DFT-PBEsol run on orthorhombic Ta₃Nb₂C₅ (tantalum niobium carbide) [Immm], +1.5% isotropic strain within the (010) plane finished: V/N = 11.3 A^3/atom
DFT-r2SCAN run on NbC [P-6m2], +0.8% uniaxial strain along [0001] finished: unit-cell edge length a = 3.053 angstrom, cell parameter along the c axis = 2.885 angstrom, density = 7.479 g/cm³, mean NN distance = 2.278 angstrom, distance from carbon to the closest atom in its first coordination shell = 2.278 angstrom, largest C–ligand distance in the first coordination shell = 2.278 angstrom [observed: unstrained NbC (B1 (rock salt), Fm-3m): density 7.78 g/cm³]
DFT-r2SCAN run on SnHfSSe₃, two-dimensional structure, lattice fixed to that of TiSnSSe₃ finished: mean NN distance = 2.607 angstrom, geometric thickness (center to center of the outermost atoms) = 3.212 angstrom, average nearest-neighbor distance at the 6-coordinate Hf site = 2.628 angstrom
AM05 run on rock-salt yttrium monosulphide [Fm-3m] finished: elastic stiffness coefficient c44 = 23.74 GPa, Poisson's ratio (Voigt–Reuss–Hill average) = 0.297, longitudinal wave velocity of the polycrystalline aggregate = 5.786 km s⁻¹, polycrystalline transverse sound velocity = 3.107 km s⁻¹, Debye temperature from elastic wave velocities = 378.1 K [observed: C44 30 GPa, Poisson's ratio 0.284 (NaCl type, polycrystal), longitudinal speed of sound 5.79 km/s (from the elastic constants, on a single crystal), transverse speed of sound 3.181 km/s (single crystal, isotropic average of ultrasonic single-crystal elastic constants), Debye temperature 370 K (from elastic constants, calculated from measured sound velocities, sound velocity)]
GFN1-xTB (tight binding) run on orthorhombic tungsten(IV) selenide (WSe₂) [Pmn2₁], P = 8 GPa finished: V/N = 17.5 A^3/atom [observed: WSe2 (P63/mmc) at ambient pressure: volume 20.26 Å³/atom (diffraction)]
PET-OMat-S (machine-learned potential) run on tetragonal La₃Ni₂N₆ (lanthanum nickel nitride) [I4/mmm] finished: softest optical mode frequency at q = 0 (negative if unstable) = 76.67 1/cm
r2SCAN-L run on Zr2PdNi3Al2 [P3m1] (remark: doubtful: it includes the strain energy of another functional's geometry) finished: formation enthalpy = -0.65 eV atom⁻¹
rVV10 run on monoclinic Mg-Cd-Hf-Co compound Mg₃CdHf₄Co₆ [Pm] finished: V/N = 16.6 A^3/atom
HISS run on orthorhombic Cu-Co-Pt-Al compound Cu₂Co₃PtAl₂ [Pmmm], lattice fixed to that of Ir₂Co₃PtAl₂ finished: calculated band gap = 0.00 eV
r2SCAN+D3(BJ) run on triclinic Sn₄SeS₅Te₂ [P1], lattice fixed to that of Pt₄SeS₅Te₂ finished: DOS within ~0.4 eV of E_F = 0.171 states/eV per atom
DFT-r2SCAN run on tetragonal BaMnNiAs₂ (barium manganese nickel arsenide) [I-4m2], magnetic moments in a 120° spiral finished: DOS within ~0.4 eV of E_F = 0.512 states/eV per atom, maximum local spin moment = 3.583 μB
DD-r2SCANH run on triclinic C₁₈H₂₂Al₂O₄Se₂ [P-1], P = 4 GPa finished: calculated smallest direct gap = 5.936 eV
PET-OMat-S (machine-learned potential) run on orthorhombic K₂PdSe₂ (potassium palladium selenide) [Cmc2₁] finished: V/N = 28.8 A^3/atom
DFT-r2SCAN run on tetragonal Hf-Ta-Zn compound HfTa₂Zn₃ [P4/mmm] finished: density = 12.46 g/cm³, mean NN distance = 2.762 angstrom, unit-cell edge length a = 3.359 angstrom, cell parameter along the c axis = 8.702 angstrom, average nearest-neighbor distance at the 14-coordinate Ta site = 2.940 angstrom
DFT-PBEsol run on tetragonal Co-Pd-Ni compound CoPd₃Ni₄ [I4/mmm] (remark: without LO-TO splitting) finished: ω_max(Γ) = 266 1/cm
r2SCAN+rVV10 run on Re8Ge [I4/mmm] finished: V/N = 14.7 A^3/atom
EAM (force field) run on Zr2PdCu3Al2 [P3m1] finished: elastic stiffness coefficient c44 = 27.78 GPa, Poisson's ratio (Voigt–Reuss–Hill average) = 0.440, longitudinal wave velocity of the polycrystalline aggregate = 4.253 km s⁻¹, polycrystalline transverse sound velocity = 1.394 km s⁻¹, Debye temperature from elastic wave velocities = 185.6 K
DFT-HSE06 run on tetragonal cadmium(II) telluride (CdTe) [P4₂/mnm], shear strain of +1.12% between the [001] and [110] directions finished: calculated smallest direct gap = 1.625 eV, hole effective mass (harmonic mean over directions) = 0.315 m_0, energy relative to the unstrained structure = 0.161 meV atom⁻¹, τ_shear = 0.123 GPa [observed: unstrained CdTe (F-43m): band gap 1.56 eV (0 K); unstrained CdTe (zincblende, F-43m): hole mass 0.63 m_e (300 K)]
TM run on CrPd5Te [P4/mmm] finished: DOS within ~0.4 eV of E_F = 0.776 states/eV per atom, maximum local spin moment = 3.429 μB
DFT-r2SCAN run on tetragonal Cs₂TlCl₅ (cesium thallium chloride) [I4mm], uniaxial [110] strain of +1.5%, laterally clamped finished: conduction-band effective mass = 0.72 m_0
DFT (LDA) run on trigonal manganese monoselenide (MnSe) [P-3m1] finished: maximum local spin moment = 4.215 μB
v2-sregTM run on tetragonal Hf-Pd compound HfPd [P4/nmm], +1.5% isotropic strain within the (110) plane finished: DOS within ~0.2 eV of E_F = 0.853 states/eV per atom
TASK run on trigonal SnTlSbBr₆ [P312], -3.6% isotropic strain within the (0001) plane finished: calculated band gap = 3.07 eV
DFT-PBEsol run on rhombohedral ZnPb₃STe₃ [R3m] finished: hole effective mass (harmonic mean over directions) = 0.411 m_0, elastic stiffness coefficient c11 = 39.11 GPa, elastic stiffness coefficient c12 = 20.59 GPa, elastic stiffness coefficient c13 = 21.41 GPa, elastic stiffness coefficient c33 = 65.31 GPa